* Al3Np(BO3)4 in C2, no. 5: DFT-r2SCAN closest B–O contact distance 1.36 Å, closest Al–O contact distance 1.84 Å, closest Np–O contact distance 2.37 Å
* C6H3Cl3O in P21/c, no. 14: r²SCAN+rVV10 V/N 13 A^3/atom; vs measured: volume 13.76 Å³/atom (150 K, diffraction)
* CuZn2Al in Pmmn, no. 59: DFT-r2SCAN DOS(EF) 0.19 per eV per atom
* SnGeS2 in Pmn21: r²SCAN+rVV10 computed hydrostatic deformation potential of the lowest direct gap (dE/d ln V) 2.99 eV, hydrostatic bulk modulus 29.5 GPa
* rock-salt NiH: DFT-r2SCAN computed VBM–CBM gap 0.0 eV
* Cs2Ni2PuS4 in C2/m, no. 12: DFT-r2SCAN abs(m_spin) on Ni (SOC) 1.07 μ_B, abs(m_spin) on Pu (SOC) 4.34 μ_B, abs(m_spin) on S (SOC) 0.13 μ_B, total spin magnetic moment with spin-orbit coupling 1.86 μB per formula unit
* Na2Au3TlAs2 in R-3m, no. 166: DFT-r2SCAN enthalpy of formation -0.3 eV per atom
* Sr2NiAgN in P4/mmm, no. 123: DFT-r2SCAN magnitude of the Ni quadrupole coupling constant 6.90 MHz, frequency of the uppermost Ni NQR line 3.45 MHz, EFG tensor eigenvalue Vzz for Ag -5.08 ×10²¹ V/m², electric field gradient asymmetry η at the silver nucleus 0.00, EFG tensor eigenvalue Vzz for N -1.43 ×10²¹ V/m², electric field gradient asymmetry η at the nitrogen nucleus 0.00